{"compound": "cobalt silicide (Co2Si)", "space_group": "Fm-3m", "system": "biaxially strained by -2% in the (001) plane", "method": "PET-OMat-S (machine-learned potential)", "average volume per atom [Å^3/atom]": 12, "experiment": "unstrained Co2Si (Pnma): volume 10.89 Å³/atom (diffraction)"}
{"compound": "Zn5S2SeTe2", "space_group": "Cm", "system": "biaxially strained by +2% in the (001) plane", "method": "Stillinger-Weber (force field)", "average volume per atom [Å^3/atom]": 24}
{"compound": "ordered Sc0.5Ga0.5N", "space_group": "P3m1", "system": "-3% axial strain in the [1-100] direction", "method": "r²SCAN", "average volume per atom [Å^3/atom]": 13}
{"compound": "stannite SnHgCu2S4", "method": "r²SCAN", "average volume per atom [Å^3/atom]": 21}
{"compound": "ordered Ba0.75Ca0.25Te", "space_group": "Cmmm", "system": "biaxially strained by +1% in the (001) plane", "method": "LDA", "average volume per atom [Å^3/atom]": 38}
{"compound": "Sn2Cd2SSe3", "space_group": "R3m", "method": "GGA-PBEsol", "average volume per atom [Å^3/atom]": 24}
{"compound": "Pd-Au compound PdAu7", "space_group": "Fm-3m", "method": "LDA", "average volume per atom [Å^3/atom]": 16}
{"compound": "La-Ag compound La5Ag", "space_group": "P4/mmm", "method": "PET-OMat-S (machine-learned potential)", "average volume per atom [Å^3/atom]": 34}